Computed values

Crystal & Space group & Case & Theory & Remark & Result & experimental value \\
\hline
InZrCu4 & F-43m & - & optB88-vdW & - & formation energy -0.1 eV/atom & - \\
tetragonal ZrS & P4/nmm & under biaxial strain of +1.6% in the (110) plane, other dimensions fixed & rev-vdW-DF2 & - & theoretical band gap 0.0 eV & unstrained ZrS (NaCl type, Fm-3m): band gap = 0 eV (a metal, no gap) \\
monoclinic In3SeS & P2/m & - & HISS & - & volume 26 Å³/atom & - \\
HfTi2Zn & P4/mmm & - & HSE06 hybrid DFT & - & bulk modulus 115 GPa & - \\
trigonal In3Al3P5As & P3m1 & - & r2SCAN meta-GGA & - & lowest optical phonon at the zone centre (negative if imaginary) 38.30 cm⁻¹; mean lattice thermal conductivity at 300 K 24.21 W/(m K); lattice thermal conductivity across the c axis at 300 K 30.53 W/(m K); mean lattice thermal conductivity at 300 K with a single isotope of each element 24.27 W/(m K) & - \\
orthorhombic WO3 & Pbcn & - & M08-SO & - & theoretical smallest direct gap 5.827 eV & WO3 (P21/c): smallest direct gap = 3.5 eV (direct optical gap, photoelectrochemical) \\
monoclinic BiScS3 & P2_1/m & same cell size and shape as BiInS3 & r2SCAN meta-GGA & - & theoretical smallest direct gap 1.959 eV & - \\
Ga5P3As2 & C2 & - & DD-RSH-CAM & - & theoretical band gap 2.1 eV & GaAs0.4P0.6 (alloy, F-43m): band gap = 2.1 eV (300 K) \\
rhombohedral Ga2Al3P2Sb3 & R3m & - & r2SCAN meta-GGA & without LO-TO splitting & highest zone-center phonon 386 cm-1 & - \\
tetragonal Cd5Se4Te & I4/mmm & - & DFT-LDA & - & volume 23 Å³/atom & - \\
tetragonal MnCo5Pd2 & I4/mmm & - & HSE06 hybrid DFT & - & density of states within about 0.2 eV of the Fermi level 0.260 states/eV per atom; spin polarisation near the Fermi level -26.80 %; largest spin moment on one atom 4.106 μB & - \\
Lu8Si5C & I-4 & - & optB88-vdW & - & density of states within about 0.4 eV of the Fermi level 0.381 states/eV per atom & - \\
MnAlGe & I4mm & - & DFT (PBEsol) & - & density 6.717 g/cm³; mean distance to the nearest neighbour 2.511 Å; lattice constant a 3.089 Å; lattice constant c 8.009 Å; mean distance from the Ge site to its 14 nearest neighbours 2.728 Å & MnAlGe (tetragonal, P4/nmm): density = 5.65 g/cm³ \\
Ti2CS & R3m & on the lattice of Hf2CS & OFR2 & - & mean Fermi velocity 2.659 10⁵ m/s & - \\
Na2ZnSnSTe3 & Cm & - & vdW-DF & doubtful: it includes the strain energy of another functional's geometry & formation energy -0.6 eV/atom & - \\
orthorhombic SrCO3 & Imm2 & - & vdW-DF-C09 & - & formation energy -2.5 eV/atom & SrCO3 (Pnma): formation enthalpy = -1219.2 kJ/mol, or -2.5272 eV/atom (298 K) \\